Computed values

- RuIn3 in P42/mnm: r2SCAN magnetic moment 0.00 μB per atom
- Hf29TiO32N18 in Cm, No. 8: r2SCAN (remark: the magnetic order is undecided) magnetic moment 0.03 μB per atom
- BeSiO3 in Ibam, No. 72: r2SCAN magnetic moment 0.00 μB per atom
- Mn3Co20B6 in Fm-3m, No. 225: r2SCAN magnetic moment 1.31 μB per atom [experiment: Mn3Co20B6 (alloy, Fm-3m): saturation moment per atom 0.6931 μB (6 K, SQUID magnetometry)]
- NaSn6Ge24TcTe32 in Cm, No. 8: r2SCAN+rVV10 magnetic moment 0.00 μB per atom
- Pd5Sn in Cmmm, No. 65: r2SCAN magnetic moment 0.00 μB per atom
- Ca4SiS2 in Cmcm, No. 63: r2SCAN magnetic moment 0.00 μB per atom
- Ba4SmSbS4 in I4/m, No. 87: r2SCAN+rVV10 (remark: 4f moments left out) magnetic moment 0.00 μB per atom
- Nb31CrGe15B in Cm: r2SCAN magnetic moment 0.00 μB per atom
- YAl3C3 in R3m: r2SCAN magnetic moment 0.00 μB per atom
- BiO2 in P2_1, No. 4: r2SCAN magnetic moment 0.00 μB per atom
- Na5WSbSe2S6 in P2, No. 3: r2SCAN magnetic moment 0.00 μB per atom
- Cd3InSbTe3 in R3m: r2SCAN+rVV10 magnetic moment 0.00 μB per atom
- ikunolite (Bi4S3): r2SCAN+rVV10 magnetic moment 0.00 μB per atom
- Sr2C3 in C2/m, No. 12: r2SCAN magnetic moment 0.00 μB per atom
- Si2AsH4 in R-3, No. 148: r2SCANh magnetic moment 0.00 μB per atom
- NaCaPt6Cu2B2 in P6/mmm: r2SCAN magnetic moment 0.00 μB per atom
- Ba3MgCdAs2Se2 in R3m, No. 160: r2SCAN+rVV10 magnetic moment 0.00 μB per atom
- BaNb16V9Cr12Si8 in P-6m2, No. 187: r2SCAN magnetic moment 0.01 μB per atom
- CsSc5Zr2Te12 in C2/m, No. 12: r2SCAN+rVV10 magnetic moment 0.00 μB per atom
- Ni4O3 in Pm-3m, No. 221: r2SCAN magnetic moment 0.00 μB per atom
- Cs17Pr18CuS36 in Amm2, No. 38: HSEsol (remark: 4f moments left out) magnetic moment 0.00 μB per atom
- K2Ba3Bi3 in P6_3/mcm, No. 193: r2SCAN+rVV10 magnetic moment 0.00 μB per atom
- Ag3Al2Si3BO12 in P2_1, No. 4: HSE06 magnetic moment 0.00 μB per atom